Task: estimate the hybrid DFT (HSE06) result for rhombohedral Ag3TeSe3Br (R3m).
Answer: calculated lowest direct bandgap 1.895 eV

Q: What does hybrid DFT (HSE06) give for trigonal Ga2Al4P5As (P3m1) (-4.5% biaxial strain in the (0001) plane)?
A: The calculated lowest direct bandgap is 2.741 eV, the median ħω of optical transitions is 5.878 eV, the ΔE vs. the undeformed cell is 57.14 meV atom⁻¹ and the average in-plane stress (tensile positive) is -10.14 GPa.

Q: What does evGW0@r²SCAN give for tetragonal Pb4Se3Te (P4mm)?
A: The calculated lowest direct bandgap is 0.625 eV.

Task: estimate the HSE06+D3 result for C4H20Al4Cl2P2O6 (P-1).
Answer: calculated lowest direct bandgap 3.184 eV

Q: What does HSE06+D3(BJ) give for triclinic AlBrF (P-1)?
A: The calculated lowest direct bandgap is 4.371 eV.

When SnS2 (CdI2 type, P-3m1) at ambient pressure is measured, the smallest direct gap is 2.88 eV (single crystal, forbidden direct transitions, optical absorption).
Task: estimate the DFT (r2SCAN) result for cubic SnS2 (Fd-3m) (at 3 GPa).
Answer: calculated lowest direct bandgap 1.559 eV

In experiments on GeO2 (rutile, P42/mnm), the band gap is 4.68 eV (10 K, optical absorption).
Q: What does DFT-LDA give for orthorhombic GeO2 (Pbca)?
A: The calculated lowest direct bandgap is 1.829 eV.

Q: What does hybrid DFT (HSE06) give for rhombohedral SrPbF6 (R-3)?
A: The calculated lowest direct bandgap is 5.050 eV.